DFT results

We ran PBE on ZrTa<sub>2</sub>N<sub>3</sub> (space group I4/mmm) and found that its density ρ is 12.26 g/cm³, its mean distance to the closest neighbouring atom is 2.204 angstrom, its a-axis length is 3.163 angstrom, its unit-cell parameter c is 13.40 angstrom and its mean distance between the tantalum site and the 6 closest atoms is 2.231 angstrom.
We ran PBEsol on La<sub>2</sub>ScGaO<sub>6</sub> (space group Fm-3m) and found that its density ρ is 6.615 g/cm³, its mean distance to the closest neighbouring atom is 2.109 angstrom, its a-axis length is 7.886 angstrom and its mean distance between the gallium site and the 6 closest atoms is 1.929 angstrom.
We ran PBEsol on LaIn<sub>2</sub>N<sub>3</sub> (space group P-3m1) (P3m1 configuration, 33% heteroatomic pairs) and found that its density ρ is 7.973 g/cm³, its mean distance to the closest neighbouring atom is 2.408 angstrom, its a-axis length is 3.478 angstrom and its unit-cell parameter c is 16.33 angstrom.
When AuO2 (space group Fm-3m) is calculated with PBE+D3(BJ), the density ρ is 11.04 g/cm³, the mean distance to the closest neighbouring atom is 2.236 angstrom, the a-axis length is 5.164 angstrom and the shortest Au nearest-neighbor distance is 2.236 angstrom.
We ran r2SCAN on Ag<sub>2</sub>AlGaSe<sub>4</sub> (space group I-4) and found that its density ρ is 5.279 g/cm³, its mean distance to the closest neighbouring atom is 2.465 angstrom, its a-axis length is 6.005 angstrom, its unit-cell parameter c is 10.96 angstrom and its mean distance between the selenium site and the 4 closest atoms is 2.533 angstrom.
When B2 AlCo (space group Pm-3m) is calculated with PBE, the density ρ is 6.156 g/cm³, the mean distance to the closest neighbouring atom is 2.469 angstrom, the a-axis length is 2.851 angstrom and the mean distance between the aluminum site and the 8 closest atoms is 2.469 angstrom. Experimentally, it has a density of 6.14 g/cm³ (B2, from lattice parameters) and a = 2.86 Å.
When NaScZr<sub>2</sub>O<sub>6</sub> (space group Fm-3m) is calculated with PBE, the density ρ is 4.146 g/cm³, the mean distance to the closest neighbouring atom is 2.225 angstrom, the a-axis length is 8.218 angstrom and the mean distance between the scandium site and the 12 closest atoms is 2.905 angstrom.
We ran r2SCAN on AgCu (space group P4/mmm) and found that its density ρ is 9.854 g/cm³, its mean distance to the closest neighbouring atom is 2.715 angstrom, its minimum first-shell coordination distance d<sub>min</sub> of Ag is 2.715 angstrom and its largest Ag–ligand distance in the first coordination shell is 2.774 angstrom. In experiments on AgCu (amorphous), the density is 9.75 g/cm³ (metallic glass).
When LaAs<sub>3</sub>O<sub>9</sub> (space group C222<sub>1</sub>) is calculated with PBEsol, the density ρ is 4.171 g/cm³, the mean distance to the closest neighbouring atom is 1.742 angstrom, the a-axis length is 9.021 angstrom, the cell length b is 11.72 angstrom, the unit-cell parameter c is 7.649 angstrom and the mean distance between the arsenic site and the 4 closest atoms is 1.718 angstrom.
When Hf<sub>3</sub>InN<sub>4</sub> (space group Pm-3m) is calculated with PBE, the density ρ is 12.07 g/cm³, the mean distance to the closest neighbouring atom is 2.299 angstrom, the a-axis length is 4.597 angstrom and the mean distance between the indium site and the 6 closest atoms is 2.299 angstrom.
We ran r2SCAN on La<sub>2</sub>Sc<sub>2</sub>InGa<sub>2</sub>N<sub>7</sub> (space group Imm2) and found that its density ρ is 6.504 g/cm³, its mean distance to the closest neighbouring atom is 2.212 angstrom, its a-axis length is 3.240 angstrom, its cell length b is 4.923 angstrom, its unit-cell parameter c is 23.05 angstrom and its mean distance between the lanthanum site and the 6 closest atoms is 2.490 angstrom.
When MoC<sub>2</sub> (space group P6<sub>2</sub>22) is calculated with PBEsol, the density ρ is 7.762 g/cm³, the mean distance to the closest neighbouring atom is 2.124 angstrom, the a-axis length is 4.054 angstrom, the unit-cell parameter c is 5.410 angstrom and the mean distance between the carbon site and the 10 closest atoms is 2.261 angstrom.
We ran r2SCAN on CuAl<sub>3</sub> (space group Pm-3m) and found that its density ρ is 4.084 g/cm³, its mean distance to the closest neighbouring atom is 2.749 angstrom, its a-axis length is 3.887 angstrom and its shortest Cu nearest-neighbor distance is 2.749 angstrom.
When TiTa (space group R-3m) is calculated with PBE, the density ρ is 10.52 g/cm³, the mean distance to the closest neighbouring atom is 2.943 angstrom, the a-axis length is 2.947 angstrom, the unit-cell parameter c is 14.41 angstrom and the shortest Ti nearest-neighbor distance is 2.943 angstrom.
We ran PBEsol on CdCoTe<sub>2</sub> (space group Cm) and found that its density ρ is 6.359 g/cm³, its mean distance to the closest neighbouring atom is 2.557 angstrom, its a-axis length is 7.284 angstrom, its cell length b is 4.297 angstrom, its unit-cell parameter c is 7.482 angstrom and its ∠(a, c) of the conventional cell is 107.9 °.
We ran r2SCAN on Zn3Al5 (space group P2/m) and found that its density ρ is 4.445 g/cm³, its mean distance to the closest neighbouring atom is 2.774 angstrom, its a-axis length is 4.830 angstrom, its cell length b is 2.826 angstrom, its unit-cell parameter c is 9.061 angstrom and its ∠(a, c) of the conventional cell is 90.35 °.